Within optB88-vdW, Na₂ZnSnS₄ (I4̄2m) is found to have an average volume per atom of 25 A^3/atom.

zinc-blende ZnS (F4̄3m) was studied in rSCAN, where its calculated band gap Eg equals 2.7 eV. When it is measured, the band gap is 3.66 eV (zincblende, 300 K).

RbKLaYO₄ (P2/m) was studied in SevenNet-0 (machine-learned potential), where its average volume per atom equals 18 A^3/atom.

Fr₂NaScBr₂Cl₄ (I4/mmm) was studied in DFT (PBEsol), where its static dielectric constant equals 9.

Cu2CdSiSeTe3 (Cm) (-1% uniaxial strain along [100]) was studied in r2SCAN+SOC, where its total energy per atom referenced to zero strain equals 0.544 meV atom⁻¹ and its applied uniaxial stress (σ > 0 for tension) equals -0.656 GPa.

Within DFT-LDA, Ga2PAs (P3m1) is found to have an average volume per atom of 21 A^3/atom.

Within MACE-MPA-0 (machine-learned potential), MgCuO₂ (P4/mmm) is found to have an average volume per atom of 10 A^3/atom.

Within AM05, Ag2Cu (I4/mcm) is found to have a formation energy per atom of 0.1 eV atom⁻¹.

Within PET-MAD-S 1.6 (machine-learned potential), Ag₃Si (Pmm2) is found to have a lowest ω_opt(Γ) (< 0 if imaginary) of 45.24 cm-1.

Within DFT (PBEsol), Na₂SrPbCl₆ (R3) is found to have an electron effective mass of 1.27 m₀.

Within r2SCAN meta-GGA, Hf₂ZrSnSe₄S₄ (C2/m) is found to have a N(E) within ~0.4 eV of EF of 0.144 states/eV per atom.

MgCd₂F₆ (P3̄1m) was studied in r2SCAN meta-GGA, where its average volume per atom equals 13 A^3/atom.

Sc₄PS₄ (I4/m) was studied in SevenNet-0 (machine-learned potential), where its formation energy per atom equals -1.8 eV atom⁻¹.

CaPbTi₂O₆ (Pmm2) was studied in HSE06 hybrid DFT, where its calculated band gap Eg equals 4.1 eV.

Within r2SCAN meta-GGA, Sc₄As₃Te (Cmmm) is found to have a theoretical density of 5.099 g cm⁻³, a nearest-neighbor distance averaged over all atoms of 2.735 Å, an a-axis lattice constant of 7.910 Å, a unit cell dimension b of 11.14 Å, a lattice parameter c of 3.932 Å and an average nearest-neighbor distance at the 6-coordinate Te site of 2.897 Å.

Lu₃TaN₄ (Cmmm) was studied in PET-OMAD-S (machine-learned potential), where its lowest ω_opt(Γ) (< 0 if imaginary) equals 103.3 cm-1.

Li₂HgI₄ (P4̄2m) was studied in DFT (PBEsol), where its B0 equals 12 GPa.

molybdenum phosphide (MoP) (P6̄m2) (under +4.5% shear between [0001] and [112̄0]) was studied in r2SCAN meta-GGA (remark: without LO-TO splitting), where its top zone-centre optical mode equals 443 cm-1. Measurements on unstrained MoP (P-6m2) find a highest zone-centre phonon of 409 cm⁻¹ (single crystal, Raman at room temperature).

Within PET-OMAD-S (machine-learned potential), AuSn₂In (P4/mmm) (remark: without LO-TO splitting) is found to have a top zone-centre optical mode of 120 cm-1.

Within HISS+SOC, MgIr₃ (Imm2) (at a pressure of 3 GPa) is found to have a calculated band gap Eg of 0.0 eV.

TiAgIn (F4̄3m) was studied in DFT (PBEsol), where its average volume per atom equals 20 A^3/atom.

Within SOGGA, LaRuIrGa₂ (I4̄m2) is found to have a N(E) within ~0.2 eV of EF of 0.443 states/eV per atom.

Within r2SCAN meta-GGA, Sn₃Ge₄C (P3m1) (-1% uniaxial deformation along [0001]) (remark: without LO-TO splitting) is found to have a top zone-centre optical mode of 579 cm-1.

Within r2SCAN+D4+SOC, ordered In₀.₇₅Al₀.₂₅Sb (P4̄m2) is found to have a formation energy per atom of -0.2 eV atom⁻¹.

1T-hafnium diselenide (under +3% shear between [11̄00] and [0001]) was studied in optB86b-vdW, where its lowest ω_opt(Γ) (< 0 if imaginary) equals 90.90 cm-1.

Within DFT (PBEsol), GdTi₂Mn₃ (P4/mmm) (remark: not the ground state) is found to have an average volume per atom of 15 A^3/atom.

Within SevenNet-l3i5 (machine-learned potential), Cr₂O (P3̄m1) (remark: not the ground state; without LO-TO splitting) is found to have a top zone-centre optical mode of 334 cm-1.

Mg₂PbS₃ (P3̄m1) was studied in SCAN+rVV10, where its electron effective mass equals 0.42 m₀.

MgYScHfO6 (R3) was studied in r2SCAN+rVV10 (remark: doubtful), where its hole effective mass mh* harmonically averaged over directions equals 2.409 m₀.

Within r2SCAN meta-GGA, BaLaZn₄ (P6/mmm) is found to have a N(E) within ~0.4 eV of EF of 0.730 states/eV per atom.

Within PBEsol+SOC, Fe₃GaAl₂ (P4/mmm) ((001)-plane biaxial strain: -3.6%) is found to have a N(E) within ~0.2 eV of EF of 1.081 states/eV per atom, a largest atomic spin magnetic moment of 0.784 Bohr magnetons and a maximum on-site orbital magnetic moment (absolute value) of 0.037 Bohr magnetons.

Within DFT-LDA, TiPtS₃Se (P3m1) ((0001)-plane biaxial strain: -0.8%) is found to have a N(E) within ~0.2 eV of EF of 0.297 states/eV per atom, a total energy per atom referenced to zero strain of 1.373 meV atom⁻¹ and an average in-plane stress (tensile positive) of -1.442 GPa.